DFT results

| Formula | Symmetry | System | Functional | Calculated min. direct gap [eV] | experimental value |
|---|---|---|---|---|---|
| wurtzite AlSb | P63mc | -0.75% biaxial strain in the (0001) plane | PBE0 | 2.374 | unstrained AlSb (zincblende, F-43m): smallest direct gap 2.22 eV |
| NaLiClI | R3m | at 2 GPa | HSE06@PBE | 4.243 | - |
| ZnTe | F-43m, no. 216 | - | PBEsol | 1.235 | band gap 2.25 eV (cubic, 300 K) |
| ordered ZnS0.5Te0.5 | P3m1, no. 156 | - | GW (G0W0@PBE) | 1.144 | - |
| Cd2InGa3O8 | R-3m | - | HSE06@PBE | 2.959 | - |
| CdBr2 | - | 2D form | r2SCAN+rVV10 | 3.942 | - |
| MgSnO2 | P4mm, no. 99 | in the unit cell of CdSnO2 | PBEsol0 | 3.168 | - |
| zinc-blende CdSe | F-43m | +0.5% uniaxial strain along [110] | PBE | 0.449 | unstrained CdSe (zincblende, F-43m): band gap 1.7 eV (300 K) |
| Cd2ZnSe3 | I-4m2, no. 119 | (001) biaxial strain, ε = +2% | r2SCAN | 1.188 | unstrained Cd2ZnSe3 (alloy, P63mc): band gap 1.99 eV (295 K, photoluminescence) |
| anatase TiO2 | I41/amd | -3% biaxial strain in the (110) plane, other dimensions held | GFN1-xTB (tight binding) | 1.693 | unstrained TiO2 (anatase, I41/amd): smallest direct gap 3.98 eV (experiment quoted from earlier work) |
| ZnCdIn4Se8 | C2, no. 5 | +1% strain applied along the [001] axis | HSE06@PBE | 1.751 | - |
| Pb3HfZr2O9 | Cmmm, no. 65 | - | mBJ | 3.556 | - |
| SbSeI | Pnma, no. 62 | - | HSE06@PBE | 1.981 | - |
| Sr2PdO3 | Immm, no. 71 | - | PBE | 0.477 | - |
| Ba4SrSn5O15 | P4/mmm, no. 123 | - | HSE06@PBE | 3.122 | - |
| HfSi5C6 | Pm, no. 6 | - | HSE06 | 2.313 | - |
| Cd3SO6 | P21/m, no. 11 | - | mBJ | 2.117 | - |
| CdGe2Cl6 | P-3m1 | - | rev-vdW-DF2 | 2.718 | - |
| MoSSe | - | sheet, +1% biaxial strain in its plane | HSE06@PBE | 1.907 | - |
| WSe3 | P4/ncc | - | HSE06 | 1.080 | - |
| rock-salt ScN | - | (001) biaxial strain, ε = -1% | HSE06 | 1.940 | unstrained ScN (rock-salt, Fm-3m): smallest direct gap 2.1 eV |
| InGaS2 | R3m | on the lattice of InGaSe2 | HSE06@PBE | 1.035 | - |
| Ge4SSe2Te | Cm, no. 8 | - | r2SCAN+rVV10 | 0.440 | - |
| CuPt-ordered In0.5Ga0.5As | - | - | HSEsol | 0.416 | In0.5Ga0.5As (alloy, F-43m): band gap 0.75 eV |